Computed values

At the GGA-PBEsol level, monoclinic Hf2Zr3Ti3N8 (P2/m) (-4.5% biaxial strain in the (001) plane, other dimensions held) shows an electronic DOS in a window of about ±0.4 eV centered on the Fermi energy of 0.307 states/eV per atom, an energy difference ΔE with respect to the unstrained lattice of 116.4 meV atom⁻¹ and an average in-plane normal stress (+ tensile, − compressive) of -43.49 GPa.
At the GGA-PBEsol level, monoclinic Ni3Cu5 (P2/m) (remark: doubtful: it includes the strain energy of another functional's geometry) shows a ΔEf of 0.04 eV/atom.
In the lab, CdF2 (Fm-3m) shows a volume of 13.03 Å³/atom (diffraction). At the r²SCAN level, fluorite cadmium fluoride shows an average volume per atom of 13.1 Å³/atom.
According to DFT-LDA, orthorhombic In3GaAs3Sb (Amm2) has a Debye characteristic temperature from elastic data of 241.1 K.
At the GGA-PBEsol level, monoclinic SnGe2O6 (C2) shows an average volume per atom of 14.7 Å³/atom.
According to MACE-MPA-0 (machine-learned potential), a sheet of Zr2VWSe8 (+2.4% biaxial strain in its plane) (remark: not the ground state) has an energy difference ΔE with respect to the unstrained lattice of 9.112 meV atom⁻¹ and a mean in-plane stress (σxx + σyy)/2 (negative in compression) of 1.516 N/m.
At the GGA-PBEsol level, Ba3GeS4 (Pm-3m) shows a density of 4.311 g/cm³, a mean NN distance of 3.090 Å, an a of 6.181 Å and an average nearest-neighbor distance at the 6-coordinate Ge site of 3.090 Å.
At the GGA-PBEsol level, TaWO4 (P-421m) (-1.5% uniaxial strain along [100]) shows an electronic DOS in a window of about ±0.4 eV centered on the Fermi energy of 0.379 states/eV per atom, an energy difference ΔE with respect to the unstrained lattice of 1.334 meV atom⁻¹ and a tension-positive uniaxial stress of -2.356 GPa.